## Cu1 Ni2 Sn1 (I-4m2, No. 119)
LDA (VWN) results
density of states within about 0.2 eV of the Fermi level: 0.598 states/eV per atom
mean Fermi velocity: 5.336 10⁵ m/s

## Br2 H5 N1 (Imm2, No. 44)
rVV10 results
shear modulus (Hill average): 4.95 GPa
Young's modulus (Hill average): 13.40 GPa
Poisson's ratio (Hill average): 0.353

## Br4 I2 K2 Te1 (I4/m, No. 87), biaxially strained by +3% in the (001) plane, cell otherwise fixed
TPSSh results
calculated band gap: 2.46 eV

## C2 Ti1 V1 (P63/mmc, No. 194)
DFT (LDA) results
density of states within about 0.2 eV of the Fermi level: 0.687 states/eV per atom

## Ag4 As2 Ca1 (R-3m, No. 166)
DFT (LDA) results
density of states within about 0.2 eV of the Fermi level: 0.128 states/eV per atom

## O4 Rb4 Ru1 (C2/m, No. 12)
DFT-r2SCAN results
remark: without LO-TO splitting
highest zone-center phonon: 691 cm⁻¹

## Cd4 Mg2 Se5 Te1 (P3m1, No. 156)
DFT-PBEsol results
shear modulus (Hill average): 14.19 GPa
Young's modulus (Hill average): 38.72 GPa
elastic constant C11: 68.61 GPa
elastic constant C12: 40.64 GPa
elastic constant C13: 34.21 GPa

## indium oxide (C2/m, No. 12), +1.5% [100] uniaxial strain
r2SCAN+D4 results
volume: 12.2 Å³ per atom
measured: unstrained In2O3 (R-3c): volume 12.61 Å³/atom (diffraction)

## TaMoSe2Te2 (P3m1), +0.8% biaxial strain in the (0001) plane
rVV10 results
remark: without LO-TO splitting
highest zone-center phonon: 288 cm⁻¹

## 1T-hafnium diselenide (P-3m1, No. 164), uniaxial ε_[11-20] = -2.4%, ε_⊥ = 0
DFT (LDA) results
calculated band gap: 0.00 eV
measured: unstrained HfSe2 (P-3m1): band gap 1.1 eV

## ordered Sr0.5Ca0.5SnTe0.5S1.5 (Pm, No. 6)
DFT-PBEsol results
remark: without LO-TO splitting
highest zone-center phonon: 235 cm⁻¹

## Al5P2AsSb2 (R3m)
DFT-PBEsol results
remark: doubtful
mean electronic relative permittivity: 10.16
mean lattice thermal conductivity at 300 K: 22.55 W/(m K)
lattice thermal conductivity across the c axis at 300 K: 27.18 W/(m K)
lattice thermal conductivity along the c axis at 300 K: 13.29 W/(m K)
mean lattice thermal conductivity at 300 K with a single isotope of each element: 22.78 W/(m K)
long-wavelength refractive index (mean over directions): 3.188

## Ni2AgAl3 (P4/mmm)
DFT-r2SCAN results
resistivity times mean free path, ρλ (along c): 9.731 10⁻¹⁶ Ω m²

## Cu7 Rh1 (Fm-3m, No. 225)
DFT-PBEsol results
volume: 11.7 Å³ per atom

## SiGe (P-6m2)
Tersoff (force field) results
energy relative to the zinc blende structure: -2.24 meV/atom

## Cs2 F6 Li3 Na1 (C2, No. 5)
r2SCAN+D3(BJ)-ATM results
mean electronic relative permittivity: 2.236
long-wavelength refractive index (mean over directions): 1.495

## Mg1 Rh1 Ru1 Ti1 (F-43m, No. 216)
DFT-HSE06 results
remark: doubtful: it includes the strain energy of another functional's geometry
formation energy: -0.73 eV per atom

## BaZrAsPO8 (Cm), -0.8% biaxial strain in the (001) plane
EV93 results
mean electronic relative permittivity: 3.080
long-wavelength refractive index (mean over directions): 1.755

## B1 Be2 F2 K1 O3 (R32, No. 155), -2.25% isotropic strain within the (10-10) plane
MN12-SX results
calculated smallest direct gap: 7.847 eV
measured: unstrained B1 Be2 F2 K1 O3 (R32): optical gap 8.45 eV (UV absorption edge)

## ordered Rb0.8K0.2H (R-3m, No. 166), -1% isotropic strain within the (0001) plane
DFT (LDA) results
energy relative to the unstrained cell: 0.491 meV/atom
mean in-plane stress, positive in tension: -0.334 GPa

## Ba1 Ra1 Se2 (Pmmm, No. 47), 3/3 superlattice
DFT-PBEsol results
formation energy: -1.99 eV per atom

## Sr2CdO3 (I4/mmm)
DFT-r2SCAN results
formation energy: -2.41 eV per atom

## Bi2 O6 Pb1 Ti1 (R3, No. 146)
DFT-PBEsol results
bulk modulus: 84 GPa

## Cd2 Mg1 S2 Se1 (Imm2, No. 44)
DFT-PBEsol results
volume: 25.1 Å³ per atom

## Hf3Sb (Pm-3m)
BEEF-vdW results
lowest optical phonon at the zone centre (negative if imaginary): 125.1 cm⁻¹

## Mo1 Ta3 (Cmcm, No. 63)
DFT-r2SCAN results
electron-phonon coupling constant λ: 0.654
electrons' mean free path at 300 K: 4.640 nm

## full-Heusler Co2FeSi, uniaxial ε_[001] = -3.6%, ε_⊥ = 0
HSEsol results
density of states within about 0.2 eV of the Fermi level: 0.109 states/eV per atom
spin polarisation near the Fermi level: 100 %
largest spin moment on one atom: 3.271 μB
energy relative to the unstrained cell: 18.28 meV/atom
uniaxial stress, positive in tension: -15.29 GPa
measured: unstrained Co2FeSi (L2_1 full Heusler, Fm-3m): ordered moment 2.6 μB (for Fe, 300 K, XMCD at L2)

## zinc blende aluminum arsenide, -1.5% isotropic strain within the (001) plane
DFT-HSE06 results
calculated band gap: 1.99 eV
measured: unstrained AlAs (F-43m): band gap 2.16 eV

## Hg3 S5 Sn1 Zn1 (R3m, No. 160)
DFT-r2SCAN results
formation energy: -0.33 eV per atom

## full-Heusler MnRh2Sb (Fm-3m, No. 225)
DFT-HSE06 results
remark: doubtful: the cell is unstable against strain in DFT
longitudinal speed of sound in a polycrystal: 5.299 km/s
transverse speed of sound in a polycrystal: 2.843 km/s
elastic Debye temperature: 378.7 K

## CdHgZn2Se4 (I-4)
Stillinger-Weber (force field) results
transverse speed of sound in a polycrystal: 2.048 km/s
elastic Debye temperature: 232.5 K

## Ge3P4 (Fd-3m)
v2-sregTM results
density of states within about 0.4 eV of the Fermi level: 0.470 states/eV per atom